We ran DFT-PBE on Tm2MnS3Se (Cmc2_1) and found that its volume is 22 Å³ per atom. When Si3Ge5 (Pm) (-1% (010) biaxial strain) is calculated with Tersoff (force field), the volume is 21 Å³ per atom. We ran PBE+D3(BJ) on AlB3N4 (P-6m2) and found that its volume is 10 Å³ per atom. We ran DFT-PBEsol on Pb2HfTiO6 (I4mm) (+1% (100) biaxial strain) and found that its volume is 13 Å³ per atom. When Mn3Ga (Pm-3n) is calculated with MACE-MPA-0 (machine-learned potential) (remark: not the ground state), the volume is 12 Å³ per atom. We ran PBE+D3(BJ) on demicheleite-(Br) (bismuth sulfobromide) (+1% (010) biaxial strain) and found that its volume is 27 Å³ per atom. In experiments on unstrained BiSBr (Pnma), the volume is 26.00 Å³/atom (diffraction). We ran r2SCAN+SOC on W2MoSi6 (C2/m) (+1% (010) biaxial strain) and found that its volume is 14 Å³ per atom. We ran SevenNet-0 (machine-learned potential) on InAlP2 (P-4m2) and found that its volume is 23 Å³ per atom. When Y3In5N8 (Cmm2) (+1.2% (001) biaxial strain) is calculated with DFT (LDA), the volume is 13 Å³ per atom. We ran DFT-PBEsol on MnVSb2Br2 (Pm) and found that its volume is 24 Å³ per atom. When CdHg3S3Te (P3m1) is calculated with PET-OMAD-S (machine-learned potential), the volume is 27 Å³ per atom. We ran SevenNet-l3i5 (machine-learned potential) on Li3VTe3S (R3m) and found that its volume is 30 Å³ per atom. We ran DFT-PBE on NiCo3Si8 (R-3m) (under 7.5 GPa) and found that its volume is 12 Å³ per atom. We ran DFT (LDA) on Zn5S2Se2Te (I-4m2) (+1% axial strain in the [001] direction) and found that its volume is 22 Å³ per atom. We ran PET-MAD-S 1.6 (machine-learned potential) on 4H-Ge (P63/mmc) (started as P63/mmc) and found that its volume is 23 Å³ per atom. In experiments on Ge (Fd-3m), the volume is 22.63 Å³/atom (298 K, diffraction). We ran DFT-PBE on In2GaNAs2 (P3m1) and found that its volume is 23 Å³ per atom. We ran PBEsol+U on CsCl-type DyAl and found that its volume is 24 Å³ per atom. We ran PET-OMat-S (machine-learned potential) on Li2Ni3Ga (R-3m) (-1% (10-10) biaxial strain) and found that its volume is 13 Å³ per atom. When LaMnP (P6_3/mmc) is calculated with DFT-PBE, the volume is 21 Å³ per atom. We ran PET-MAD-S 1.6 (machine-learned potential) on Ga4NPAs2 (R3m) and found that its volume is 19 Å³ per atom. When Ba4BiAs (Cmcm) is calculated with WC, the volume is 39 Å³ per atom. When Ba2NdNbO6 (barium neodymium niobate) (C2/m) is calculated with SevenNet-0 (machine-learned potential), the volume is 16 Å³ per atom. Measurements on it find a volume of 15.69 Å³/atom (diffraction). We ran PET-MAD-S 1.6 (machine-learned potential) on Pb2SSe (R-3m) (-1.5% axial strain in the [1-100] direction) and found that its volume is 28 Å³ per atom. We ran SCAN on tetragonal PTO and found that its volume is 13 Å³ per atom. As measured, it has a volume of 12.68 Å³/atom (298 K, diffraction).